Calculated properties

PtSn2, (111) film, about 11 Å thick, with In for the outermost Sn | WC | density of states N(E) averaged over approximately EF ± 0.2 eV: 0.445 states/eV per atom
tetragonal HfTi2N2O [I4mm] | LDA | length of lattice vector a: 3.048 Å | lattice parameter c: 12.87 Å
R8 Ge, neutral lattice vacancy (site 1 of 2), supercell of 32 atoms | SCAN | density of states N(E) averaged over approximately EF ± 0.4 eV: 0.229 states/eV per atom
Al4Ga2Se3S3, ultrathin sheet | HSEsol | theoretical Eg: 2.81 eV
tetragonal ordered ZnTe0.5S0.5 [P-4m2] | MACE-MPA-0 (machine-learned potential) | ZnTe–ZnS mixing energy (F-43m endmembers as reference): 66.35 meV/atom
hafnon (HfSiO4) | LDA | theoretical Eg: 5.20 eV; vs lab value: HfSiO4 (amorphous): band gap = 6.0 eV
monoclinic Si2CGe [Cm], nitrogen substitutional on carbon (site 1 of 2), with 25% nitrogen | PBEsol | density of states N(E) averaged over approximately EF ± 0.4 eV: 0.153 states/eV per atom
rhombohedral YAlO3 [R-3c], (11-20) slab, film 5.3 angstroms in thickness | PET-OMAD-S (machine-learned potential) | surface energy: 1.28 J m-2
trigonal SbTe2 [P-3m1], neutral antimony on the tellurium site, tellurium-rich, 27 atoms/cell | WC (remark: doubtful: it includes the strain energy of another functional's geometry) | ΔEf: 0.38 eV
trigonal SrBiSbO6 [P312] | PBEsol | static dielectric constant κ: 10.4
ellisite (Tl3AsS3) [R3m] | PBEsol | formation energy from the elements: -0.29 eV/atom
rhombohedral C4Si [R-3m] | HSE06 | theoretical Eg: 1.71 eV
tetragonal SnGeSeTe [P4mm] | PBEsol | formation energy from the elements: -0.25 eV/atom
orthorhombic TiSiO4 [Pmc21] | PBEsol | formation energy from the elements: -2.95 eV/atom
HfSSe, Bi substituting for Hf in a sheet, 25% Bi | PBE (remark: doubtful) | work function: 5.85 eV
rhombohedral Hf2Zr2CN3 [R3m], sulfur substitutional on nitrogen (next to 6 Zr), 1 out of 12 | r2SCAN+rVV10 | density of states N(E) averaged over approximately EF ± 0.4 eV: 0.249 states/eV per atom
cubic Hf3N4, neutral vacant nitrogen site, supercell of 28 atoms | PBE | theoretical widest band gap in the vicinity of the Fermi level: 0.688 eV | theoretical electronic gap between occupied and empty levels: 0.000 eV; vs lab value: undoped Hf3N4 (I-43d): band gap = 1.8 eV (at an unstated temperature, by x-ray absorption and emission)
orthorhombic LaYO2I2 [Imma], ultrathin sheet, 1 monolayer | HSE06@PBE | theoretical Eg: 4.78 eV
hexagonal TiPdGe [P-62m], (10-10) slab, film 15.1 angstroms in thickness | SevenNet-0 (machine-learned potential) | surface energy: 1.38 J m-2
orthorhombic ordered CaSn0.5Ge0.5 [Amm2] | PBE | atomic volume: 28.0 Å3/atom
PbZnTe2 [P63mc], sheet, 3 layers | PET-OMat-S+D3(BJ) (machine-learned potential) | energy of cleavage: 0.34 J m-2
rhombohedral CdHg6Se2Te5 [R3m], antimony substitutional on tellurium (site 5 of 5), with 20% antimony | PBE | length of lattice vector a: 4.587 Å | lattice parameter c: 80.12 Å | average distance from the dopant site to its 4 nearest neighbors: 2.837 Å | volume change per atom: -0.809 %
h-MgO [P63/mmc], (11-20) surface, 5.3 Å film | PET-OMAD-S (machine-learned potential) | surface energy: 1.28 J m-2; vs lab value: MgO (Fm-3m): surface energy = 1.2 J/m² (experimental)
rutile GeO2 [P42/mnm], (110) surface, 12.5 Å film | PBEsol | IP: 7.92 eV
monoclinic ordered Sn0.4Ge0.6 [C2/m], (100) slab, H-terminated 12.5 Å slab | PBE | IP: 4.52 eV
rock-salt YbS [Fm-3m], (001) surface, 11.3 Å film | HSEsol (remark: 4f levels left out) | electron affinity χ: 2.80 eV
orthorhombic FeNiB2 [Pmc21], (010) slab, film 11.7 angstroms in thickness | PBEsol | density of states N(E) averaged over approximately EF ± 0.2 eV: 0.512 states/eV per atom | spin polarization P close to the Fermi level: -23.59 % | largest on-site spin moment: 1.246 μB
monoclinic Ge2Sn3SiN8 [Pm], aluminum substitutional on tin (site 2 of 3), 1 out of 6 | revPBE (remark: doubtful: the moment doesn't fit the electron count, so bands are partly filled on this k-mesh) | total spin magnetic moment of the cell: 0.755 μB | largest on-site spin moment: 0.189 μB
MgPbZr2S6 [Pm], Ta substituting for Zr, 1 in 6 | optB88-vdW (remark: doubtful: it includes the strain energy of another functional's geometry) | substitution energy: 2.22 eV
Na2S, (111) film, about 11 Å thick | PBEsol | length of lattice vector a: 4.609 Å | average nearest-neighbour interatomic distance: 2.802 Å | out-of-plane distance between the outermost atoms: 9.219 Å
Hf3Ti3N4O6 [Amm2], F substituting for O (next to 1 Hf and 2 Ti), 1 in 18 | r²SCAN | length of lattice vector a: 10.22 Å | unit-cell edge length b: 3.948 Å | lattice parameter c: 10.14 Å | average distance from the dopant site to its 3 nearest neighbors: 2.174 Å | volume change per atom: 0.501 %
trigonal ordered Sc0.5Al0.5N [P3m1], neutral vacant nitrogen site (next to 3 Al and 1 Sc), supercell of 36 atoms | B3LYP (remark: doubtful) | total spin magnetic moment of the cell: 0.250 μB | largest on-site spin moment: 0.022 μB